## AlIn$_{3}$Sc$_{4}$N$_{8}$ [Pmm2], neutral N vacancy ($\mathrm{V_{N}}$) (site 3 of 6), 32-atom supercell
HSE06 results
calculated energy gap between occupied and unoccupied states: 0.000 eV

## SnCoMg$_{2}$ [P6$_{3}$/mmc], (11$\bar{2}$0) facet, 8.8 Å thin film
r2SCAN results
WF: 4.20 eV

## GaZn$_{3}$ScO$_{6}$ [R3m], neutral Ga on the Zn site ($\mathrm{Ga_{Zn}}$) (site 3 of 3), pure-element reservoirs, 33-atom supercell
PBEsol results
defect formation energy: -0.02 eV

## PdPt3Sn8 [Pm-3m]
PBEsol results
E$_{f}$: -0.46 eV atom⁻¹

## HgTe [F-43m]
HISS results
calculated largest E$_{g}$ near the Fermi energy: 0.332 eV
calculated energy gap between occupied and unoccupied states: 0.332 eV
lab value: band gap = 0 eV (a semimetal, at an unstated temperature)

## tetragonal YC2 [I4/mmm], (001) surface, 9.2 Å film
LDA results
WF: 4.69 eV

## Pt$_{2}$ZrS$_{3}$Se$_{3}$ [P3m1], As-on-Se substitution ($\mathrm{As_{Se}}$) (site 2 of 3), 1/12 substitution
optB88-vdW results
remark: doubtful: it includes the strain energy of another functional's geometry
substitutional energy: 0.71 eV

## Ga$_{2}$Pd$_{3}$Mg$_{3}$ [Cmcm], (001) facet, 13.1 Å thin film
HSE12s results
calculated electronic band gap: 0.00 eV

## IrTi$_{2}$Si$_{2}$ [C2/m]
PBEsol results
calculated electronic band gap: 0.00 eV

## GaRh$_{2}$Mn [Fm$\bar{3}$m], (110) facet, 6.3 Å thin film
r2SCAN+rVV10 results
density of electronic states g(E) within roughly 0.2 eV on either side of the Fermi level: 0.610 states/eV per atom
maximum site-projected spin moment: 4.205 μ_B

## Au$_{8}$Pd$_{3}$ [C2/m], (100) facet, 8.6 Å thin film
r2SCAN+D3(BJ) results
WF: 5.19 eV

## W$_{2}$SSe$_{2}$Te [P3m1], neutral Se vacancy ($\mathrm{V_{Se}}$) (site 1 of 2), pure-element reservoirs, 24-atom supercell
LDA results
remark: doubtful: it includes the strain energy of another functional's geometry
defect formation energy: 3.30 eV

## Ni$_{2}$Ir$_{3}$La [P6/mmm], neutral La on the Ni site ($\mathrm{La_{Ni}}$), pure-element reservoirs, 36-atom supercell
PET-OMat-S (machine-learned potential) results
defect formation energy: 1.66 eV

## CsCl-type RuSi [Pm-3m], Hf substituting for Ru, 1 in 16
r2SCAN results
substitutional energy: 2.76 eV

## SnCdNa$_{2}$S$_{4}$ [I$\bar{4}$], (100) facet, 16.1 Å thin film
sX-LDA results
conduction band minimum below the vacuum level: 4.21 eV

## SnLa$_{2}$BaO$_{6}$ [P2$_{1}$/c], (001) facet, 8.7 Å thin film
r2SCAN results
calculated electronic band gap: 3.16 eV

## In$_{2}$NbHf$_{5}$ [I4/mmm], (100) facet, 8.7 Å thin film
HSE06 results
density of electronic states g(E) within roughly 0.2 eV on either side of the Fermi level: 0.805 states/eV per atom

## BaScCuTe2Se [Cmc21]
MACE-MPA-0 (machine-learned potential) results
arithmetic mean of the Voigt and Reuss shear moduli: 21.35 GPa
Young's modulus E in the Hill approximation: 54.11 GPa
frequency of the highest optical mode at Γ in the computed cell: 208.7 cm⁻¹
mixing energy relative to BaScCuTe$_{3}$ and BaScCuSe$_{3}$ in the Cmcm structure: 11.64 meV per atom
Poisson's ratio (Voigt–Reuss–Hill average): 0.267
isotropic aggregate V$_{P}$: 3.451 km s⁻¹

## AgAu$_{4}$Pt [Cmc2$_{1}$], (110) facet, 8.4 Å thin film
rMS-RPBEl results
WF: 4.91 eV

## IrRu$_{2}$Sc$_{3}$ [P4/mmm]
PBEsol results
calculated electronic band gap: 0.00 eV

## InAlPt$_{2}$Pd$_{4}$ [I4/mmm]
r2SCAN results
crystallographic density D$_{x}$: 12.96 g/cm3
⟨d$_{NN}$⟩: 2.788 Å
a: 5.581 Å
cell length c: 7.877 Å
average distance between Pd and its 12 nearest neighbours: 2.789 Å
average distance between Pt and its 12 nearest neighbours: 2.789 Å

## ScOI, S substituting for O (site 2 of 2) in a sheet, 1 in 8
LDA results
remark: doubtful
conduction band minimum below the vacuum level: 4.28 eV

## Sn$_{3}$GaZn$_{4}$Sr$_{2}$ [P$\bar{4}$m2], neutral Zn vacancy ($\mathrm{V_{Zn}}$) (site 3 of 3), 30-atom supercell
PBEsol results
average outward displacement of the defect's nearest neighbors: -0.175 Å
largest atomic shift in the host crystal: 0.335 Å

## Cd3Zn2Se2Te3 [Imm2]
PET-OMAD-S (machine-learned potential) results
V/N: 29.1 A^3/atom